Computed values

crystal, symmetry, system, method, result, measured
triclinic SnSi6C, "P1, no. 1", -, DFT-PBEsol, unit cell dimension a 3.692 Å; b 6.400 Å; lattice constant c 6.568 Å, -
2H-MoS2, P63/mmc, under +1% of biaxial strain in the (0001) plane, PBE+D3(BJ), unit cell dimension a 3.179 Å; lattice constant c 12.02 Å, "unstrained MoS2 (hexagonal MoS2 type, P63/mmc): a = 3.16, c = 12.295 Å"
Pb2Sn4S3Se3, Pm, "Cl substituting for Se (site 1 of 3), 1 in 6", DFT-PBEsol, unit cell dimension a 7.242 Å; b 4.203 Å; lattice constant c 10.18 Å; avg. dopant–NN distance (6 neighbors) 3.051 Å; relative change in mean atomic volume 0.916 %, -
rhombohedral ordered Ge0.1Si0.9, "R3m, no. 160", -, DFT-PBEsol, unit cell dimension a 3.859 Å; lattice constant c 47.22 Å, -
rhombohedral ordered RuGe0.25Si0.75, "R3, no. 146", "Sb_Si, 1 in 12", DFT-PBEsol, unit cell dimension a 6.723 Å; lattice constant c 8.299 Å; avg. dopant–NN distance (13 neighbors) 2.808 Å; relative change in mean atomic volume 2.218 %, -
monoclinic ordered Hf0.5Zr0.5S2, "C2/m, no. 12", -, PBE+D3(BJ), "unit cell dimension a 13.08 Å; b 3.622 Å; lattice constant c 6.269 Å; density 5.068 g/cm^3; average nearest-neighbor distance ⟨dNN⟩ 2.542 Å; ∠(a, c) of the conventional cell 118.6 deg", -
trigonal Li2HfN2, "P-3m1, no. 164", -, DFT-PBE, unit cell dimension a 3.256 Å; lattice constant c 5.464 Å; density 7.296 g/cm^3; average nearest-neighbor distance ⟨dNN⟩ 2.107 Å; minimum interatomic distance 2.075 Å, "a = 3.253, c = 5.457 Å (hexagonal)"
GaAlN2, Pmc21, -, DFT-PBE, unit cell dimension a 3.174 Å; b 5.489 Å; lattice constant c 5.144 Å, -
monoclinic ordered Ge0.7Si0.3, "Cm, no. 8", "As_Si (site 2 of 3), 1 in 9", DFT-PBE, unit cell dimension a 6.997 Å; b 4.037 Å; lattice constant c 16.52 Å; avg. dopant–NN distance (4 neighbors) 2.529 Å; relative change in mean atomic volume 1.352 %, -
rhombohedral ordered Hg0.5Zn0.5S, "R3m, no. 160", -, DFT (r2SCAN), unit cell dimension a 3.980 Å; lattice constant c 19.84 Å, -
antifluorite sodium sulfide, -, -, DFT (r2SCAN), unit cell dimension a 6.518 Å; density 1.872 g/cm^3; average nearest-neighbor distance ⟨dNN⟩ 2.822 Å; minimum interatomic distance 2.822 Å, "a = 6.526 Å (antifluorite), density 1.856 g/cm³ (C1)"
half-Heusler titanium cobalt antimonide, -, -, DFT-PBE, unit cell dimension a 5.890 Å; density 7.431 g/cm^3; average nearest-neighbor distance ⟨dNN⟩ 2.550 Å; average distance from Sb to its 4 nearest neighbors 2.550 Å, a = 5.872 Å (MgAgAs type (half-Heusler))
KAlSiO4, P31c, "In substituting for Si, 1 in 6", DFT (r2SCAN), unit cell dimension a 5.244 Å; lattice constant c 8.851 Å; avg. dopant–NN distance (4 neighbors) 2.007 Å; relative change in mean atomic volume 4.540 %, -
monoclinic ordered PdGe0.5Si0.5, "P2_1, no. 4", -, DFT-PBEsol, "unit cell dimension a 4.968 Å; b 4.717 Å; lattice constant c 5.128 Å; density 8.722 g/cm^3; average nearest-neighbor distance ⟨dNN⟩ 2.484 Å; ∠(a, c) of the conventional cell 96.45 deg", -
orthorhombic Si2CGe, "Pmm2, no. 25", -, DFT-PBE, unit cell dimension a 3.450 Å; b 3.584 Å; lattice constant c 5.113 Å, -
trigonal bismuth monotelluride, "P-3m1, no. 164", "Sb_Bi (site 1 of 3), 1 in 18", PBE+D3(BJ), unit cell dimension a 4.412 Å; lattice constant c 23.89 Å; avg. dopant–NN distance (6 neighbors) 3.104 Å; relative change in mean atomic volume -0.401 %, -
orthorhombic IrCoCu2Al4, "Cmm2, no. 35", "Fe_Cu, 1 in 8", DFT-PBEsol, unit cell dimension a 5.023 Å; b 7.974 Å; lattice constant c 5.082 Å; avg. dopant–NN distance (12 neighbors) 2.629 Å; relative change in mean atomic volume -0.005 %, -
orthorhombic iridium monosilicide, -, -, DFT-PBEsol, unit cell dimension a 5.531 Å; b 3.232 Å; lattice constant c 6.260 Å; density 13.07 g/cm^3; average nearest-neighbor distance ⟨dNN⟩ 2.409 Å; minimum interatomic distance 2.409 Å, "a = 5.558, b = 3.211, c = 6.273 Å (diffraction, on the paper's own axes), density 13.065 g/cm³ (X-ray)"
H-phase Ti2AlN, -, "B_N, 1 in 8", DFT-PBEsol, unit cell dimension a 2.987 Å; lattice constant c 13.53 Å; avg. dopant–NN distance (6 neighbors) 2.116 Å; relative change in mean atomic volume 1.548 %, -
orthorhombic ordered SnS1.5Se0.5, "Ima2, no. 46", -, DFT-PBE, unit cell dimension a 7.611 Å; b 10.63 Å; lattice constant c 7.485 Å, -
trigonal YAl2Ge2, "P-3m1, no. 164", "Si_Ge, 1 in 12", DFT-PBEsol, unit cell dimension a 4.220 Å; lattice constant c 6.559 Å; avg. dopant–NN distance (4 neighbors) 2.498 Å; relative change in mean atomic volume -0.304 %, -
hexagonal tungsten diselenide, "P6_3/mmc, no. 194", under -4.5% of biaxial strain in the (0001) plane, PBE+D3(BJ), unit cell dimension a 3.133 Å; lattice constant c 13.00 Å, "unstrained WSe2 (2H, P63/mmc): a = 3.286 Å"
tetragonal Ba2TiPbO6, "P4mm, no. 99", -, DFT (r2SCAN), unit cell dimension a 5.809 Å; lattice constant c 4.277 Å, -
trigonal Li2MnO2, "P-3m1, no. 164", -, DFT-PBEsol, unit cell dimension a 3.167 Å; lattice constant c 5.234 Å, "a = 3.195, c = 5.303 Å (diffraction)"